In3Li5O4 (space group P2) by GGA-PBE -> cell volume per atom 16.3 Å³ per atom
SnO2 (space group P3121), -0.5% biaxial strain in the (10-10) plane by CHGNet 0.3.0+D3(BJ) (machine-learned potential) -> cell volume per atom 13.3 Å³ per atom; vs expt.: unstrained SnO2 (P42/mnm): volume = 11.92 Å³/atom (diffraction)
ordered W₀.₅Mo₀.₅N (space group Cc, No. 9), -1% (001) biaxial strain by GGA-PBEsol -> cell volume per atom 9.8 Å³ per atom
ZrMoSn2S4Se4 (space group P3m1) by rev-vdW-DF2 -> cell volume per atom 23.3 Å³ per atom
ordered WGe₀.₅Si₁.₅ (space group Amm2, No. 38) by PW91 -> cell volume per atom 14.2 Å³ per atom
ordered Sn₀.₅Ge₀.₅ (space group Imm2, No. 44), uniaxial strain ∥ [010]: -2% by MACE-MPA-0 (machine-learned potential) -> cell volume per atom 28.8 Å³ per atom
TiSi₃O₈ (space group C2, No. 5) by SevenNet-l3i5 (machine-learned potential) -> cell volume per atom 17.8 Å³ per atom
monoclinic Ag₂Te, -0.75% (001) biaxial strain by GGA-PBEsol -> cell volume per atom 21.7 Å³ per atom; vs expt.: unstrained Ag2Te (P21/c): volume = 22.61 Å³/atom (diffraction)
Co₂RuSi (space group Fm3̄m, No. 225) by GGA-PBE -> cell volume per atom 12.0 Å³ per atom
PtTe₂ (space group P3̄m1, No. 164) by rev-vdW-DF2 -> cell volume per atom 25.1 Å³ per atom; vs expt.: volume = 24.43 Å³/atom (diffraction)
Al (space group Fm-3m), -1.2% biaxial strain in the (110) plane by GGA-PBE -> cell volume per atom 16.3 Å³ per atom; vs expt.: unstrained Al (Fm-3m): volume = 16.60 Å³/atom (diffraction)
Pd₃AgAuIn (space group P3m1, No. 156) by LDA -> cell volume per atom 15.6 Å³ per atom
PbHfO₃ (space group P4mm, No. 99) by SevenNet-0 (machine-learned potential) -> cell volume per atom 14.6 Å³ per atom; vs expt.: PbHfO3 (Pbam): volume = 14.10 Å³/atom (100 K, diffraction)
Ba₂PbTiO₆ (space group P4/mmm, No. 123) by MACE-MPA-0 (machine-learned potential) -> cell volume per atom 14.8 Å³ per atom
Ga₂NAs (space group Pmn2₁, No. 31) by r²SCAN -> cell volume per atom 16.3 Å³ per atom
Cu₂PbNP (space group P4/mmm, No. 123), at 4 GPa by PET-OMat-S (machine-learned potential) -> cell volume per atom 15.7 Å³ per atom
zinc-blende GaP (space group F-43m) by GFN1-xTB (tight binding) -> cell volume per atom 22.5 Å³ per atom; vs expt.: volume = 20.24 Å³/atom (diffraction)
GdLaSiP9 (space group P21/m) by PBE+U -> cell volume per atom 21.3 Å³ per atom
Ta₄NbMo₃C₄ (space group Pm, No. 6) by MACE-MPA-0 (machine-learned potential) -> cell volume per atom 13.3 Å³ per atom
HfGeSi₂O₈ (space group Imm2, No. 44) by vdW-DF-cx -> cell volume per atom 9.5 Å³ per atom
cubic PbF₂ by RPBE -> cell volume per atom 18.3 Å³ per atom; vs expt.: volume = 17.38 Å³/atom (diffraction)
SnSi3C2Ge2 (space group Cmm2) by GGA-PBE -> cell volume per atom 16.7 Å³ per atom
baddeleyite-type TiO₂ by MACE-MPA-0 (machine-learned potential) -> cell volume per atom 10.0 Å³ per atom; vs expt.: volume = 8.68 Å³/atom (diffraction)
MgSiO3 (space group R3c), -0.8% uniaxial strain along [1-100] by MACE-MPA-0 (machine-learned potential) -> cell volume per atom 8.6 Å³ per atom; vs expt.: unstrained MgSiO3 (Pbca): volume = 10.39 Å³/atom (diffraction)
CoCu (space group Pmm2, No. 25), +0.75% (001) biaxial strain by PET-OMat-S (machine-learned potential) -> cell volume per atom 11.4 Å³ per atom
Ba₂ZrSnO₆ (space group P4/mmm, No. 123) by PET-MAD-S 1.6 (machine-learned potential) -> cell volume per atom 14.5 Å³ per atom
C (space group R-3m), started as R-3m (form 2) by r2SCAN+rVV10 -> cell volume per atom 8.9 Å³ per atom; vs expt.: C (Fd-3m): volume = 5.67 Å³/atom (293 K, diffraction)
ordered W₀.₇₅Mo₀.₂₅Si₂ (space group Cmmm, No. 65), -0.5% (100) biaxial strain by GGA-PBE -> cell volume per atom 13.5 Å³ per atom
cubic SrTiO₃ (space group Pm3̄m, No. 221), at 4 GPa by PET-MAD-S 1.6+D3(BJ) (machine-learned potential) -> cell volume per atom 11.6 Å³ per atom; vs expt.: SrTiO3 (Pm-3m) at ambient pressure: volume = 11.85 Å³/atom (diffraction)
CdS (space group P6₃mc, No. 186) by vdW-DF-cx -> cell volume per atom 24.9 Å³ per atom; vs expt.: CdS (F-43m): volume = 24.81 Å³/atom (diffraction)
ZrTiO4 (space group P-4m2) by GGA-PBE -> cell volume per atom 10.8 Å³ per atom
Al₄SbPAs₂ (space group Pm, No. 6), -1% (001) biaxial strain by GGA-PBEsol -> cell volume per atom 23.4 Å³ per atom